DFT results

Within MACE-MPA-0+D3(BJ) (machine-learned potential), hexagonal ordered Cd0.5Zn0.5S in P6_3mc (+1% (10-10) biaxial strain) is found to have a volume per atom of 22.5 Å³ per atom.

Measurements on In0.5Ga1.5O3 (alloy, monoclinic beta-Ga2O3 type (dominant), C2/m) find a band gap of 4.55 eV (film). rhombohedral ordered In0.5Ga1.5O3 in R3 (ε_biax = +3% in the (0001) plane, all other strains zero) was studied in WC, where its theoretical energy gap equals 1.70 eV.

Within GGA-PBEsol, orthorhombic tridymite (silica) in C222_1 (remark: doubtful) is found to have a m_h* (harmonic average over directions) of 2.388 m_0.

orthorhombic AlCo2Pt in Pmmm was studied in EAM (force field), where its bulk modulus B_0 equals 169 GPa.

Hf3ZrO8 in P1 (+0.75% biaxial strain in the (001) plane) was studied in HSE06@PBE, where its theoretical energy gap equals 6.03 eV.

MnNiF4 in Cmmm (+1% biaxial strain in the (001) plane) was studied in GGA-PBEsol, where its volume per atom equals 11.9 Å³ per atom.

When HfO2 (P21/c) at ambient pressure is measured, the volume is 11.53 Å³/atom (diffraction). Within GGA-PBEsol, m-hafnia (pressure: 7.5 GPa) is found to have a volume per atom of 10.8 Å³ per atom.

monoclinic ordered Zr0.2Ti0.8N in C2/m (uniaxially strained by -3% along [010], zero transverse strain) was studied in GGA-PBEsol, where its theoretical energy gap equals 0.00 eV.

Within GGA-PBE, orthorhombic ordered Hf0.5Ti0.5Ge in Pmma (remark: doubtful: it includes the strain energy of another functional's geometry) is found to have an E_f of -0.44 eV atom⁻¹.

Within WC, beta-CoGa (uniaxial strain ∥ [111]: -0.8%) is found to have a mean density of states in a window of roughly ±0.2 eV centred on E_F of 0.626 states/eV per atom and an average electron speed at the Fermi level of 2.515 10⁵ m/s.

Within SevenNet-0 (machine-learned potential), hexagonal AlCu4Si in P-6m2 is found to have a lowest ω_opt(Γ) (< 0 if imaginary) of -41.33 cm-1.

hexagonal Mo3N4Nb in P-6m2 (P-6m2-ordered, unlike-pair fraction 6%) was studied in PET-MAD-S 1.6 (machine-learned potential), where its volume per atom equals 10.2 Å³ per atom.

Within r²SCAN, Ge3Si5 in Cmm2 is found to have a unit-cell edge length a of 7.802 Å, a lattice parameter b of 7.808 Å, a unit cell dimension c of 5.518 Å, a calculated density of 3.540 g/cm^3 and an avg. NN distance r_NN of 2.377 Å.

TlAlPAs in P3m1 (on the lattice of InAlPAs) was studied in PET-MAD-S 1.6+D3(BJ) (machine-learned potential), where its G_VRH equals 27.81 GPa, its E_Hill equals 74.30 GPa, its elastic stiffness constant C11 equals 113.4 GPa, its elastic stiffness constant C12 equals 60.90 GPa, its elastic stiffness constant C13 equals 45.46 GPa and its elastic stiffness constant C33 equals 148.7 GPa.

Within GGA-PBE, trigonal MoSe8VW2 in P3m1 (remark: doubtful: it includes the strain energy of another functional's geometry) is found to have an E_f of -0.60 eV atom⁻¹.

rhombohedral ordered Sn0.3Si0.7 in R3m was studied in DFT-LDA, where its lowest ω_opt(Γ) (< 0 if imaginary) equals 46.85 cm-1.

Within MACE-MPA-0 (machine-learned potential), TaNb3AsP3 in Pmm2 is found to have a G_VRH of 107.3 GPa and an E_Hill of 273.7 GPa.

hexagonal C2SiZr in P6_3mc was studied in optB88-vdW, where its theoretical energy gap equals 0.88 eV.

Within DFT-LDA, trigonal Bi2ClP in P3m1 is found to have an E_f of -0.18 eV atom⁻¹.

Within GGA-PBEsol, orthorhombic CLi2Sr2Te in Pmn2_1 (uniaxial strain ∥ [100]: -1.6%) is found to have a unit-cell edge length a of 4.044 Å, a lattice parameter b of 7.530 Å, a unit cell dimension c of 8.524 Å, a calculated density of 4.206 g/cm^3, an avg. NN distance r_NN of 2.523 Å and a distance from tellurium to the closest atom in its first coordination shell of 2.759 Å.

Within Stillinger-Weber (force field), monoclinic ordered ZnS0.875Se0.125 in Pm (uniaxial strain ∥ [010]: +3%) is found to have a strain-induced change in total energy of 4.149 meV atom⁻¹ and a σ_uniaxial (tensile > 0) of 2.382 GPa.

Within r²SCAN, rhombohedral BaS2Sn in R-3m is found to have an average electron effective mass of 0.30 m_0.

Within SevenNet-l3i5 (machine-learned potential), YMn2O4 in R-3m is found to have a total energy with respect to the C2/c structure of 32.36 meV atom⁻¹.

trigonal MoS2Se2Ti in P3m1 (with the lattice vectors of WMoS2Se2) was studied in DFT-LDA, where its mean density of states in a window of roughly ±0.2 eV centred on E_F equals 0.277 states/eV per atom.